hexagonal Fe6GaGe [P-6m2, hexagonal], (0001) in-plane biaxial strain of -3% / DFT-r2SCAN / magnetic moment: 1.81 μB per atom
rhombohedral BiSe2 [R-3m, rhombohedral] / r2SCAN+D3(BJ) / density: 7.410 g/cm³ / mean distance to the nearest neighbour: 2.891 Å / lattice constant a: 4.036 Å / lattice constant c: 34.97 Å / mean distance from the Bi site to its 6 nearest neighbours: 2.891 Å
eta2-AlCu [C2/m, monoclinic], (001) in-plane biaxial strain of +1.5% / EAM (force field) / energy relative to the unstrained cell: 4.881 meV/atom / mean in-plane stress, positive in tension: 3.501 GPa
monoclinic AgNCO [P2_1/m, monoclinic], under an applied pressure of 3 GPa / r2SCAN+D3(BJ) / electron effective mass: 1.49 electron masses
tetragonal EuIr2Sb2 [I4/mmm, tetragonal] / SevenNet-l3i5 (machine-learned potential) / volume: 22.9 Å³ per atom
rhombohedral SrSn2Sb2 [R-3m, rhombohedral] / DFT (LDA) / formation energy: -0.49 eV per atom
In2AlSb3 [I4/mmm] / DFT (LDA) / density of states within about 0.2 eV of the Fermi level: 0.606 states/eV per atom
Hf2ZnAl [Pmmm] / DFT (LDA) / formation energy: -0.29 eV per atom
tetragonal C2ZnN2 [I-42d, tetragonal], under an applied pressure of 4 GPa / HSE06+D3 / theoretical band gap: 6.72 eV
tetragonal ordered MgSn0.5Si0.5N2 [I-4, tetragonal] / DFT-r2SCAN / hole mass (harmonic mean over directions): 1.100 m_e
Ga7AlSe5S3 [P3m1] / rev-vdW-DF2 / theoretical smallest direct gap: 1.031 eV
monoclinic C8H10N2 [P2_1/c, monoclinic], under an applied pressure of 6 GPa / non-SCC DFTB+LJ (tight binding) (remark: doubtful) / electron effective mass: 5.80 electron masses
tetragonal VNi5As [P4/mmm, tetragonal] / DFT (LDA) / density of states within about 0.2 eV of the Fermi level: 1.083 states/eV per atom / spin polarisation near the Fermi level: 10.80 % / shear modulus (Hill average): 65.49 GPa / Young's modulus (Hill average): 178.4 GPa / elastic constant C11: 265.9 GPa / elastic constant C12: 195.5 GPa
Hf2Sn3Te10 [C2/m] / rev-vdW-DF2 / formation energy: -0.37 eV per atom
cubic PtCu [P2_13, cubic] / DFT-r2SCAN / density: 15.58 g/cm³ / mean distance to the nearest neighbour: 2.536 Å / lattice constant a: 4.796 Å / mean distance from the Cu site to its 7 nearest neighbours: 2.568 Å; vs lab value: PtCu (hongshiite, R-3m): density 15.75 g/cm³
trigonal ordered Ga0.5Al1.5NP [P3m1, trigonal] / WC (remark: doubtful: it includes the strain energy of another functional's geometry) / formation energy: -0.60 eV per atom
triclinic C2H7N3O2 [P-1, triclinic] / r2SCAN+D3(BJ) / lattice constant a: 4.256 Å / lattice constant b: 6.265 Å / lattice constant c: 8.424 Å / density: 1.630 g/cm³ / mean distance to the nearest neighbour: 1.126 Å; vs lab value: a = 4.345, b = 6.295, c = 8.543 Å (single crystal, 293 K, single-crystal X-ray diffraction, on the paper's own axes)
trigonal Ti3Cr3C4 [P3m1, trigonal] / DFT-HSE06 / theoretical band gap: 0.00 eV
trigonal LaYCN2O2 [P3m1, trigonal] / SevenNet-0 (machine-learned potential) / bulk modulus: 109 GPa
tetragonal EuCoGe3 [I4mm, tetragonal] / DFT-PBEsol / largest spin moment on one atom: 6.442 μB
monoclinic MgZn3Hg2Te6 [C2, monoclinic], (001) in-plane biaxial strain of -0.8% / revM11 / theoretical band gap: 5.56 eV
rhombohedral LaTlSe2 [R-3m, rhombohedral] / DFT-PBEsol / electron effective mass: 1.02 electron masses
orthorhombic Cd2MgSbBi [Cmc2_1, orthorhombic] / DFT-PBEsol / volume: 24.9 Å³ per atom
orthorhombic Ga2AlPAs2 [Imm2, orthorhombic], (010) in-plane biaxial strain of -3% / GFN1-xTB (tight binding) / energy relative to the unstrained cell: 16.27 meV/atom / mean in-plane stress, positive in tension: -3.873 GPa